Formula, Symmetry, Case, experimental value, Method, Result
Cu3Au3Nb2Te8, R3m, "temperature: 600, bands: hse06, carriers: holes, doping: 19", -, "AMSET without the carriers' screening of phonons (r²SCAN's bands fitted to HSE06's, with spin-orbit coupling)", mobility of holes at 600 K by AMSET 141 cm²/(V s); mobility of holes at 600 K by AMSET along the second-best axis 147 cm²/(V s); share of polar phonons in the pure crystal's scattering of holes at 600 K 88 %; rate at which polar phonons scatter holes in the pure crystal at 600 K 21.3 per ps; mobility with 10¹⁹ holes per cm³ at 600 K by AMSET 83 cm²/(V s); conductivity with 10¹⁹ holes per cm³ at 600 K by AMSET 133 S/cm
ZnHfF6, "Fm-3m, no. 225", -, -, "PBE0, of the electrons alone, at long wavelengths", birefringence 0.000; refractive index 1.410
Sc2Si2O7, "P21/c, no. 14", -, Sc2Si2O7 (C2/m): volume 11.47 Å³/atom (diffraction), r²SCAN, volume 11.4 Å³/atom
Y3N2F2, "R-3m, no. 166", -, -, r²SCAN+D4, shear modulus 81 GPa; Young's modulus 200 GPa
Ti2VMo2C4, "P-3m1, no. 164", (10-13) facet, -, PBEsol, surface energy 1.92 J/m2
ordered W0.5Mo0.5O2, "P-421m, no. 113", -, -, r²SCAN+U, magnetisation 0.00 T; lead of parallel spins over the best other order -17 meV per magnetic atom
ZnSi3P2, "I-4m2, no. 119", -, -, r²SCAN, net magnetic moment 0.00 μB/atom
GaVO4, Cc, -, -, HSE06, calculated least direct gap 5.06 eV
ordered Sr0.5Ca0.5V2O4, "C2, no. 5", -, -, r²SCAN+U, volume 10.9 Å³/atom
Ba2MoO5, "P212121, no. 19", temperature: 300, -, Boltzmann equation in r²SCAN+U, "mean lattice thermal conductivity at 300 K by the Boltzmann equation in r2SCAN+U 1.34 W/(m K); lattice thermal conductivity in its worst direction at 300 K by the Boltzmann equation in r2SCAN+U 1.13 W/(m K); ratio of the best direction's lattice thermal conductivity to the worst's at 300 K by the Boltzmann equation in r2SCAN+U 1.54; mean width of the phonons, as a share of their frequency, in r2SCAN+U at 300 K 3.7 %; share of the lattice thermal conductivity that is tunnelling between modes in r2SCAN+U at 300 K 30 %"
Cu2SiSe3, "Cc, no. 9", -, "density 5.237 g/cm³ (β, monoclinic, X-ray density)", r²SCANh, calculated least direct gap 1.38 eV; calculated band gap with spin-orbit coupling 1.36 eV; density 5.25 g/cm³; energy above competing phases -1 meV/atom
NaRuO2, "C2/m, no. 12", -, NaRuO2 (R-3m): volume 10.84 Å³/atom (diffraction), SCAN, volume 10.7 Å³/atom